Computed values

According to r2SCAN, tetragonal Mn2SiSe4 (space group #121) (remark: doubtful: it relaxed to a cell whose proportions differ from the given one's by over 8%) has a bulk modulus B of 34 GPa.
At the PBEsol level, orthorhombic V4O9 (space group #62) (+1% axial strain in the [010] direction) shows a total magnetic moment per atom of 0.14 μB per atom.
At the PET-OMat-S (machine-learned potential) level, rhombohedral Cd2Zn5S5Se2 (space group #160) shows a V/N of 22.8 Å3/atom.
According to r²SCAN+D3(BJ), hexagonal CaAl2P2 (space group #194) has a CBM effective mass of 0.34 mₑ.
At the HSE06 level, trigonal CsInSnF6 (space group #149) shows an enthalpy of formation of -2.54 eV/atom.
At the B3PW91 level, zinc-blende SrO (space group F-43m) (remark: doubtful) shows a ν_H of 0.382 and a polycrystalline longitudinal elastic wave velocity v_l of 4.669 km s⁻¹. As measured, SrO (phase not stated) has a longitudinal speed of sound of 5.899 km/s (80 K, Hill average of single-crystal elastic constants). As measured, SrO (rock salt, Fm-3m) has a Poisson's ratio of 0.212 (single crystal, 300 K, Hill average from single-crystal constants, ultrasonic pulse).
According to r2SCAN, rhombohedral ZrTiPt2Si2 (space group #160) has a calculated band gap E_g of 1.33 eV.
At the r²SCAN+D3(BJ) level, rhombohedral PAt3 (space group #148) shows a calculated band gap E_g of 1.78 eV.
According to SCAN+rVV10, monoclinic Ag5Au2 (space group #12) ((100) in-plane biaxial strain of -2%) has a density of electronic states g(E) within roughly 0.2 eV on either side of the Fermi level of 0.256 states/eV per atom.
According to SevenNet-l3i5 (machine-learned potential), NdIrSb (space group I41md) (remark: without LO-TO splitting) has a maximum zone-center phonon frequency (no LO-TO splitting) of 217 cm-1.
At the v2-sregTM level, 1T-ZrTe2 (space group P-3m1) (-1% uniaxial strain along [11-20]) shows a calculated band gap E_g of 0.00 eV.
According to r2SCAN, Fe2Co4AlGa (space group P4/nmm) has a total magnetic moment per atom of 1.27 μB per atom.
According to TPSS, trigonal Ga2PAs (space group #164) has a density of electronic states g(E) within roughly 0.4 eV on either side of the Fermi level of 0.377 states/eV per atom.
According to r²SCAN+D3(BJ)-ATM, monoclinic Ag2Cd2InGa (space group #6) has a V/N of 19.6 Å3/atom.
At the HSE06+D3(BJ) level, monoclinic Bi4Te3S3 (space group #8) shows a calculated band gap E_g of 1.22 eV. As measured, Bi2Te1.5S1.5 (alloy, R-3m) has a band gap of 0.2 eV (ARPES at 10-80 K).
According to r2SCAN, orthorhombic YSc3Sb3Te (space group #38) has a lattice parameter a of 4.221 Å, a lattice parameter b of 11.96 Å, a cell length c of 8.445 Å, a D_calc of 5.585 g/cm³ and an average nearest-neighbor distance of 2.937 Å.
At the SOGGA level, Ba4Zn6TlInSn8 (space group I-42m) (remark: doubtful) shows a density of electronic states g(E) within roughly 0.4 eV on either side of the Fermi level of 0.268 states/eV per atom.
According to r2SCAN, tetragonal Ga3BP4 (space group #121) (at 12 GPa) has a V/N of 16.1 Å3/atom.
According to r2SCAN, monoclinic SbGa3Se4Te2 (space group #8) (-0.8% axial strain in the [100] direction) has a lattice parameter a of 13.37 Å, a lattice parameter b of 3.989 Å, a cell length c of 12.96 Å, a D_calc of 5.027 g/cm³, an average nearest-neighbor distance of 2.460 Å and a minimum distance from Ga to its nearest neighbors of 2.375 Å.
According to EAM (force field), Ti5Co4Al (space group P4/mmm) (remark: doubtful: it relaxed to a cell whose proportions differ from the given one's by over 8%; without LO-TO splitting) has a maximum zone-center phonon frequency (no LO-TO splitting) of 299 cm-1.
According to MS1, tetragonal RbGeTe2 (space group #140) (remark: doubtful: it includes the strain energy of another functional's geometry) has an enthalpy of formation of -0.50 eV/atom.
According to HSE06+D3, trigonal SiSe2 (space group #164) ((0001) in-plane biaxial strain of +1.5%) has a lattice parameter a of 3.510 Å, a cell length c of 6.213 Å, a D_calc of 4.660 g/cm³, an average nearest-neighbor distance of 2.462 Å, a minimum distance from Se to its nearest neighbors of 2.462 Å and a distance from Se to its farthest first-shell neighbor of 2.462 Å. In the lab, unstrained SiSe2 (phase not stated) shows a density of 3.665 g/cm³.
At the r2SCAN level, rhombohedral SiGe4 (space group #166) shows an enthalpy of formation of 0.01 eV/atom.
According to M08-HX, monoclinic B6P5As (space group #8) (+3.38% [001]/[010] shear strain) has a calculated minimum direct energy gap of 4.255 eV.
At the HSE06 level, rhombohedral LiOsBr6 (space group #166) (at 1 GPa) shows a lattice parameter a of 6.991 Å, a cell length c of 19.09 Å, a D_calc of 4.171 g/cm³, an average nearest-neighbor distance of 2.630 Å and a Li-site bond length averaged over the 12 nearest neighbours of 3.913 Å.
According to HSE06, V3Cr3Sb2 (space group R32) (at 20 GPa) (remark: doubtful: the run may have ended in a false, metastable or unconverged electronic or spin state) has a density of electronic states g(E) within roughly 0.2 eV on either side of the Fermi level of 0.431 states/eV per atom.
According to PBEsol, ZnLuAlSe4 (space group I-4) (at 2 GPa) has a lattice parameter a of 6.434 Å, a cell length c of 7.540 Å, a D_calc of 6.206 g/cm³, an average nearest-neighbor distance of 2.446 Å, a minimum distance from Se to its nearest neighbors of 2.385 Å and a distance from Se to its farthest first-shell neighbor of 2.797 Å.
At the PBEsol level, monoclinic HgPb2SnTe4 (space group #10) shows a calculated band gap E_g of 0.00 eV.
At the PBEsol level, Gd6Cu2ZnAg3 (space group I4mm) shows an enthalpy of formation of -0.27 eV/atom.
According to rev-vdW-DF2, triclinic ICl3 (space group #2) has an orientationally averaged effective hole mass (harmonic average) of 2.075 mₑ.
According to r2SCAN, a sheet of SnS2 (-1.2% biaxial strain in its plane) has an electron affinity χ of 5.08 eV.
At the PBEsol level, tetragonal Li3Hg2In3Se8 (space group #81) (remark: without LO-TO splitting) shows a maximum zone-center phonon frequency (no LO-TO splitting) of 346 cm-1.